Simulation summary

triclinic Nb3Se2S4 (P1); RPBE (remark: doubtful); density of states within about 0.4 eV of the Fermi level: 0.690 states/eV per atom
cubic LuYOsAg (F-43m); GGA-PBEsol (remark: without LO-TO splitting); highest zone-center phonon frequency: 178 cm-1
monoclinic Ti3MoSi2C6 (C2); r2SCAN+D3(BJ) (remark: doubtful: it includes the strain energy of another functional's geometry); formation energy: -0.06 eV/atom
LaPt2GeSi, (010)-oriented slab, approximately 11 Å in thickness, {100}-oriented in the parent tetragonal frame, scandium in place of the outermost lanthanum; GGA-PBEsol; mean distance to the nearest neighbour: 2.537 Å; height between the outermost atoms: 9.235 Å; distance from a replaced site to the nearest atom of the rest of the film: 2.779 Å
orthorhombic ZnAl2Se4 (zinc aluminum selenide) (Ama2), As-for-Se substitution (next to 3 Al), 12.5% As doping; PBEsol0 (remark: doubtful); net spin moment of the cell: 0.500 μB; largest spin moment on one atom: 0.202 μB
La2FeAlO6 (R-3), (11-20) surface, 5.5 Å film; GGA-PBE (remark: not the ground state); mean distance to the nearest neighbour: 1.966 Å; distance between the film's outermost nuclei: 4.726 Å; shortest distance between two atoms: 1.820 Å
trigonal Sn2S3Se (P3m1); r2SCAN+rVV10; calculated widest gap near the Fermi level: 0.799 eV; calculated gap between filled and empty levels: 0.799 eV
rhombohedral MgSiTe3 (R3m); LDA; density of states within about 0.2 eV of the Fermi level: 0.499 states/eV per atom
hexagonal TaMoSe4 (P-6m2), neutral antisite Mo on the Ta sublattice, referenced to the elemental phases, 24 atoms per supercell, biaxial ε∥ = -0.75% in (0001); PBE+D3(BJ); formation energy: 0.27 eV
tetragonal K2PdBr4 (dipotassium tetrabromopalladate) (P4/mmm), Cu-for-Pd substitution, 16.7% Cu doping; HSE; net spin moment of the cell: 1 μB; largest spin moment on one atom: 0.518 μB
orthorhombic LiBC5 (Amm2), neutral B interstitial, 28-atom supercell; GGA-PBEsol; density of states within about 0.4 eV of the Fermi level: 0.091 states/eV per atom
Ta2NbW3C5 (P1); r²SCAN; volume: 11.6 Å³/atom
rock-salt calcium monoselenide (Fm-3m), Te-for-Se substitution, 1 in every 16 substituted; GGA-PBEsol; substitution energy: 0.99 eV
tetragonal Sc2S2Se (I-4m2), (100)-oriented surface, slab thickness = 5.7 Å; GGA-PBE; work function: 5.42 eV
ilmenite potassium metaantimonate, (11-20)-oriented surface, slab thickness = 5.5 Å; GGA-PBEsol; electron affinity: 3.50 eV
HfW (Pm-3m); r²SCAN; density of states within about 0.2 eV of the Fermi level: 1.480 states/eV per atom; mean Fermi velocity: 5.266 10⁵ m/s
orthorhombic MnRuP2 (Pmc21), (010)-oriented surface, slab thickness = 6.1 Å; r2SCAN+rVV10 (remark: doubtful); work function: 4.30 eV
monoclinic LaAlO3 (lanthanum aluminium oxide) (C2/m); GGA-PBEsol; calculated band gap: 2.99 eV; vs experiment: LaAlO3 (R-3c): band gap = 5.6 eV (single crystal, optical measurement)
orthorhombic MgCu2O3 (Pmmn), (010)-oriented surface, slab thickness = 19.0 Å; GGA-PBE; calculated band gap: 0.00 eV; vs experiment: bulk MgCu2O3 (Pmmn): band gap = 1.0 eV
monoclinic CuSn4AuBi4 (C2); GGA-PBE; density of states within about 0.2 eV of the Fermi level: 0.518 states/eV per atom
cubic Al7Mo (Pm-3), neutral interstitial C atom, 32-atom supercell, elemental reference states; GGA-PBE (remark: doubtful: it includes the strain energy of another functional's geometry); formation energy: 1.32 eV
monoclinic AgInS2 (silver indium disulfide) (C2/m); GGA-PBEsol; bulk modulus: 83 GPa; vs experiment: AgInS2 (chalcopyrite, I-42d): bulk modulus = 54.1 GPa
L12 La3In (Pm-3m), (111)-oriented surface, slab thickness = 11.7 Å; GGA-PBEsol; work function: 2.48 eV
Nb2CS2, N-for-C substitution in a sheet, 25% N doping; vdW-DF-cx; work function: 5.58 eV